Simulation summary

DFT-HSE06 run on Cs2LiInCl6 in Fm-3m finished: theoretical minimum direct band gap = 4.339 eV
DFT (LDA) run on α-MoTe2, +1% [11-20] uniaxial strain finished: theoretical minimum direct band gap = 0.955 eV [measured: MoTe2 (P63/mmc): smallest direct gap = 1.06 eV (roughly, as the A exciton's energy, at an unstated temperature, by spectroscopic ellipsometry, on exfoliated multilayer flakes)]
DD-r²SCANH run on SrPdH6 in R-3m finished: theoretical minimum direct band gap = 4.155 eV
PBE0 run on RbKZn2As2 in P-3m1 finished: theoretical minimum direct band gap = 1.754 eV
DFT-HSE06 run on BiCuSeO in P4/nmm, -0.75% biaxial strain in the (001) plane finished: theoretical minimum direct band gap = 1.528 eV
DFT-r2SCAN run on B3 AlP, (111) biaxial strain, ε = -2.4% finished: theoretical minimum direct band gap = 3.893 eV [measured: unstrained AlP (F-43m): smallest direct gap = 3.62 eV]
HSE12 run on LaInS2 in R-3m finished: theoretical minimum direct band gap = 0.775 eV
DFT-HSE06 run on TaNbCo2Si2 in P-4m2, (001) biaxial strain, ε = +0.75% (remark: doubtful: the step to a band edge, which was taken from another method's bands, may not hold here) finished: theoretical minimum direct band gap = 2.015 eV